Simulation summary

1. CdTiO3 in P21/c: DFT-HSE06 theoretical energy gap 4.38 eV [lab value: CdTiO3 (Pnma): band gap = 2.8 eV (powder, diffuse reflectance)]
2. stannite Cu₂ZnSiTe₄: DD-r2SCANH with spin-orbit coupling theoretical energy gap 0.89 eV [lab value: band gap = 1.47 eV (stannite, 300 K, direct)]